First-principles data

NaLi<sub>5</sub>Br<sub>2</sub>I<sub>4</sub> (No. 65) / AM05 / electron band mass 0.31 m_0
NbVSe<sub>5</sub> (No. 5) / PBEsol / N(E) within ~0.4 eV of E<sub>F</sub> 0.595 states/eV per atom
InGaS<sub>2</sub> (No. 11) / PBEsol (remark: doubtful) / mean electronic dielectric constant ε<sub>∞</sub> 8.103 / polarization-averaged long-wavelength refractive index 2.847
AlB<sub>2</sub>N<sub>3</sub> (No. 8), +2% biaxial strain in the (001) plane, other dimensions held / HSE06 / calculated band gap E<sub>g</sub> 4.00 eV
Sc<sub>3</sub>RhAl<sub>3</sub>Si<sub>2</sub> (No. 189) / r2SCAN / basal-plane ρ<sub>e</sub>-ph at room temperature 39.89 uOhm cm / c-axis ρ<sub>e</sub>-ph at room temperature 43.37 uOhm cm / electron-phonon interaction constant lambda 0.291 / conduction-electron mean free path at room temperature 8.345 nm
BaZrN2 (P4/nmm), at 4 GPa / PET-OMat-S (machine-learned potential) / V/N 17.9 Å³/atom
VWN2 (P-62m) / SCAN+rVV10 / N(E) within ~0.4 eV of E<sub>F</sub> 0.489 states/eV per atom
ScHfMo<sub>4</sub> (No. 216) / HISS / lowest Γ-point phonon frequency excluding acoustic modes (imaginary reported as negative) 145.8 1/cm
Ga2SbSe4 (I4/m) / r2SCAN / N(E) within ~0.4 eV of E<sub>F</sub> 0.383 states/eV per atom
Ba<sub>2</sub>SiO<sub>4</sub> (barium orthosilicate) (No. 70), on the lattice of Sr2SiO4 / LDA / calculated band gap E<sub>g</sub> 4.28 eV
A15 Mo<sub>3</sub>Al (No. 223) / LDA / formation energy per atom -0.26 eV per atom
CaNi<sub>2</sub>As<sub>2</sub> (No. 139) / r2SCAN / N(E) within ~0.2 eV of E<sub>F</sub> 0.487 states/eV per atom / unscreened plasma energy averaged over polarisation directions 4.792 eV / intraband plasma frequency ω<sub>p</sub> (E ∥ ab) 4.270 eV / ω<sub>p</sub> ∥ c 5.694 eV / ρ<sub>0λ</sub> averaged over transport directions 12.39 10⁻¹⁶ Ω m² / resistivity–mean free path product in the basal plane 14.77 10⁻¹⁶ Ω m²; vs expt.: plasma energy 4.34 eV (single crystal, in the basal plane, 300 K, ab-plane reflectance)
TaSn (No. 191) / HSE06 / N(E) within ~0.2 eV of E<sub>F</sub> 0.459 states/eV per atom
W<sub>2</sub>Mo<sub>3</sub> (No. 166) / r2SCAN+SOC / N(E) within ~0.2 eV of E<sub>F</sub> 0.477 states/eV per atom
MgZnSSe (No. 115) / PET-OMat-S (machine-learned potential) / formation energy per atom -1.03 eV per atom
CaCdBr<sub>2</sub> (No. 166) / MS-PBEl (remark: doubtful: it relaxed to a cell whose proportions differ from the given one's by over 8%) / V/N 50.7 Å³/atom
P4SeS (P-1) / optB88-vdW (remark: doubtful: it includes the strain energy of another functional's geometry) / formation energy per atom -0.03 eV per atom
AuCu (I41/amd) / PET-MAD-S 1.6 (machine-learned potential) / lowest Γ-point phonon frequency excluding acoustic modes (imaginary reported as negative) 96.04 1/cm
LuSF (No. 129) / PBEsol / maximum phonon frequency at Γ (simulation cell) 385.2 1/cm
ZnAlAsSe (No. 160), -1% biaxial strain in the (0001) plane / r2SCAN / unit cell dimension a 3.969 Å / c-axis lattice parameter 19.73 Å / density 4.558 g/cm3 / average nearest-neighbour interatomic distance 2.425 Å / minimum first-shell distance around Zn 2.420 Å / longest Zn bond length in the first coordination shell 2.472 Å
Zn<sub>8</sub>S<sub>6</sub>SeTe (No. 160) / PBEsol (remark: without LO-TO splitting) / ω<sub>max</sub>(Γ) 331 1/cm
ScAlTa<sub>2</sub>O<sub>8</sub> (No. 65) / WC / V/N 11.0 Å³/atom
CSi<sub>9</sub> (No. 160) / HSE06 / formation energy per atom 0.21 eV per atom
Pd2AgSn2 (P-3m1) / BEEF-vdW / lowest Γ-point phonon frequency excluding acoustic modes (imaginary reported as negative) 72.46 1/cm